DFT results

Crystal  Space group  System  Functional  Volume per atom [Å³/atom]  measured
ordered CdS0.8Se0.2  Cm, #8  uniaxial [010] strain of +1.5%  HSE06  26.3  -
LaLuCu2O2Se2  P4mm  -  r2SCAN+D4  16.7  -
GaLaOS2  Pca2_1, #29  -  r2SCAN  20.2  -
HfVW2  F-43m  -  PBEsol  16.0  -
Ir3Cr  Pm-3m, #221  -  optB88-vdW  13.9  -
ordered Ba0.5Sr0.5Pd2Sn2  P-1, #2  -  PBEsol  23.9  -
Cd2MgO3  Cc, #9  -  r2SCAN  14.6  -
zinc-blende cadmium selenide  F-43m, #216  uniaxial [110] strain of -3%  bond-order (force field)  27.3  unstrained CdSe (P63mc): volume = 28.05 Å³/atom (diffraction)